DFT results

PBEsol run on In₄AlN₃As₂ in Cm finished: cell volume per atom = 18.4 Å3/atom
PBEsol run on HgGa4As4Se in R3m, +3.6% uniaxial strain along [1-100] finished: cell volume per atom = 24.2 Å3/atom
HSE06 run on Zr₆MnSn₂ in P-62m finished: cell volume per atom = 21.4 Å3/atom
PET-MAD-S 1.6 (machine-learned potential) run on 21R-SiC in R3m, -2% uniaxial strain along [1-100] finished: cell volume per atom = 10.2 Å3/atom; vs observed: unstrained SiC (P3m1): volume = 10.34 Å³/atom (diffraction)
r2SCAN run on SrRhIrGe₂ in I-4m2, +1% biaxial strain in the (110) plane finished: cell volume per atom = 19.4 Å3/atom
MACE-MPA-0 (machine-learned potential) run on In₂CN₂O₂ in P6₃/mmc finished: cell volume per atom = 12.9 Å3/atom
PBEsol run on In₃Ga₂P₂As₃ in Imm2 finished: cell volume per atom = 24.8 Å3/atom
r2SCAN run on ordered Hg₀.₅Zn₀.₅Se in Cm, +1.5% uniaxial strain along [11-20] finished: cell volume per atom = 26.1 Å3/atom